{"compound": "PdNi5", "space_group": "No. 189", "system": "nickel-site cobalt (next to 9 Ni and 3 Pd), 1 out of 30", "method": "r2SCAN", "electronic density of states near the Fermi level (within about 0.4 eV) [states/eV per atom]": 1.333, "near-E_F spin polarization [%]": -79.00, "net magnetic moment of the simulation cell (spin only) [Bohr magnetons]": 24.83, "highest spin magnetic moment among all atomic sites [Bohr magnetons]": 2.129}
{"compound": "HfTaSe2Te2", "space_group": "No. 10", "system": "sheet, 3-layer slab", "method": "HSEsol", "theoretical energy band gap [eV]": 0.00}
{"compound": "Mg3Cd2Zn3O8", "space_group": "Cm", "system": "S substituting for O (site 4 of 8), 1 in 16", "method": "r2SCAN", "a [Å]": 22.58, "lattice parameter b [Å]": 3.365, "c lattice constant [Å]": 5.832, "avg. dopant–NN distance (4 neighbors) [Å]": 2.273, "relative variation of the volume per atom [%]": 4.105}
{"compound": "GeI2", "space_group": "P63mc", "system": "sheet, 4 layers", "method": "r²SCAN+rVV10", "mean distance to the closest neighbouring atom [Å]": 3.001, "thickness d from the bottommost to the topmost atom [Å]": 24.19, "mean interlayer distance [Å]": 6.897}
{"compound": "Nb6VPt", "space_group": "No. 139", "system": "neutral vanadium vacancy, 32-atom supercell, referenced to the pure elements", "method": "r2SCAN", "energy of formation [eV]": 1.80}
{"compound": "BaIrIn2(001) surface", "space_group": "No. 63", "system": "d_slab = 16.1 Å", "method": "PBEsol", "work function [eV]": 3.64}
{"compound": "CuMnO2F2", "space_group": "No. 65", "method": "HSEsol", "electronic density of states near the Fermi level (within about 0.4 eV) [states/eV per atom]": 0.133, "near-E_F spin polarization [%]": 100, "highest spin magnetic moment among all atomic sites [Bohr magnetons]": 3.257}
{"compound": "HfNiSi2", "space_group": "P4/nmm", "system": "(100) surface, 14.6 Å film", "method": "LDA", "remark": "doubtful: it includes the strain energy of another functional's geometry", "surface energy γ [J m-2]": 2.26}
{"compound": "Mg2CdZnS4", "space_group": "Cm", "method": "r2SCAN", "a [Å]": 14.68, "lattice parameter b [Å]": 3.992, "c lattice constant [Å]": 6.952, "mass density [g cm⁻³]": 3.274, "mean distance to the closest neighbouring atom [Å]": 2.403, "conventional unit cell angle β [°]": 118.0}
{"compound": "La3Ir2PtSn3(10-10) surface", "space_group": "No. 189", "system": "d_slab = 19.4 Å", "method": "HSE12s", "remark": "doubtful: it includes the strain energy of another functional's geometry", "surface energy γ [J m-2]": 1.13}
{"compound": "Co(0001) surface", "space_group": "No. 191", "system": "d_slab = 6.4 Å", "method": "optPBE-vdW", "surface energy γ [J m-2]": 2.78, "measured": "Co (Fm-3m): mean surface energy 1.95 J/m² (solid-vapour, near melting point)"}
{"compound": "Hf3Ti3TeS5Se6", "space_group": "No. 157", "system": "middle dopant pair", "method": "mBEEF", "remark": "doubtful: it includes the strain energy of another functional's geometry", "binding energy E_b of the defect pair (negative for attraction) [eV]": -0.492}
{"compound": "Zr2PdAl2", "space_group": "P4/mbm", "system": "(100) surface, 19.4 Å film", "method": "HSE12", "remark": "doubtful: it includes the strain energy of another functional's geometry", "surface energy γ [J m-2]": 2.06}
{"compound": "TiIn", "system": "(001) film, about 10 Å thick ({10-10} on the underlying hexagonal axes)", "method": "SOGGA", "remark": "doubtful: the cells may be in different spin or electronic states, so their differences needn't come from the stated change", "electronic density of states near the Fermi level (within about 0.2 eV) [states/eV per atom]": 1.496}
{"compound": "Pt6CuNi3Al6", "space_group": "No. 107", "method": "PBEsol", "V/N [Å³ per atom]": 13.7}
{"compound": "Mo5Ag2", "space_group": "I4/mmm", "system": "Zn substituting for Ag, 25% Zn", "method": "r2SCAN", "electronic density of states near the Fermi level (within about 0.4 eV) [states/eV per atom]": 0.761}
{"compound": "HfNb2VC4(100) surface", "space_group": "No. 139", "system": "d_slab = 11.1 Å", "method": "r2SCAN", "electronic density of states near the Fermi level (within about 0.2 eV) [states/eV per atom]": 0.425}
{"compound": "Cr2TiO4", "space_group": "No. 70", "system": "neutral chromium antisite on the titanium site, 28-atom supercell, referenced to the pure elements", "method": "r2SCAN", "energy of formation [eV]": 3.75}
{"compound": "YCu3Ga2", "space_group": "No. 191", "method": "r2SCAN", "a [Å]": 5.250, "c lattice constant [Å]": 3.930}
{"compound": "Co3Ag2Cu3", "space_group": "No. 8", "system": "neutral copper antisite on the cobalt site (next to 2 Ag, 4 Co and 6 Cu), 24-atom supercell", "method": "r2SCAN", "mean outward displacement of first-shell atoms from the defect site [Å]": 0.003, "maximum host-atom displacement [Å]": 0.039}
{"compound": "Y4Ag3Zn", "space_group": "No. 123", "system": "zinc-site tin, 1 out of 4", "method": "r²SCAN+SOC", "electronic density of states near the Fermi level (within about 0.4 eV) [states/eV per atom]": 0.711}
{"compound": "monoclinic GaTe", "space_group": "No. 12", "method": "r²SCAN+D3(BJ)", "a [Å]": 17.74, "lattice parameter b [Å]": 4.085, "c lattice constant [Å]": 10.60, "measured": "a = 17.404, b = 4.077, c = 10.456 Å (on the paper's own axes)"}
{"compound": "Ag7AuAl2Sb", "space_group": "No. 8", "method": "PET-OMAD-S (machine-learned potential)", "polycrystalline shear modulus in the Voigt-Reuss-Hill approximation [GPa]": 23.52, "polycrystalline Young's modulus (Hill) [GPa]": 65.52, "Voigt-Reuss-Hill Poisson ratio ν_VRH": 0.393, "polycrystalline longitudinal elastic wave velocity v_l [km s⁻¹]": 3.655, "shear sound speed (polycrystalline) [km s⁻¹]": 1.537, "Debye temperature from elastic constants [K]": 200.9}
{"compound": "Rb3AuSn4", "space_group": "Pmmn", "system": "(100) surface, 10.6 Å film", "method": "SevenNet-0 (machine-learned potential)", "surface energy γ [J m-2]": 0.10}
{"compound": "RbBrF6(11-20) surface", "space_group": "No. 166", "system": "d_slab = 3.9 Å", "method": "PBEsol", "surface energy γ [J m-2]": 0.07}
{"compound": "Sc5Pd4Au", "space_group": "No. 123", "method": "r²SCAN+SOC", "electronic density of states near the Fermi level (within about 0.2 eV) [states/eV per atom]": 0.623}
{"compound": "wolframite-type MgWO4", "space_group": "P2/c", "method": "PBEsol", "ΔH_f [eV atom⁻¹]": -2.52, "measured": "formation enthalpy -345.2 kcal/mol (298 K)"}
{"compound": "wurtzite GaAs", "system": "gallium-site calcium, 1 out of 18", "method": "r2SCAN", "remark": "doubtful", "net magnetic moment of the simulation cell (spin only) [Bohr magnetons]": 0.250, "highest spin magnetic moment among all atomic sites [Bohr magnetons]": 0.023}
{"compound": "Nb5Cr4Fe", "space_group": "P4/mmm", "system": "(110) surface, 8.6 Å film", "method": "HSE06", "net spin moment [μB per atom]": 0.77}
{"compound": "Cd3Zn2S5", "space_group": "No. 8", "method": "r2SCAN", "m_e* [m_0]": 0.17}
{"compound": "SiTe2", "space_group": "No. 15", "system": "neutral lithium interstitial, Te-rich limit, 36-atom supercell", "method": "LDA", "remark": "doubtful: it includes the strain energy of another functional's geometry", "energy of formation [eV]": -1.50}
{"compound": "Pb5SnS2Te4", "space_group": "No. 6", "system": "lead-site sodium (site 3 of 5), 1 out of 10", "method": "LDA", "remark": "doubtful: it includes the strain energy of another functional's geometry", "substitutional energy [eV]": -0.65}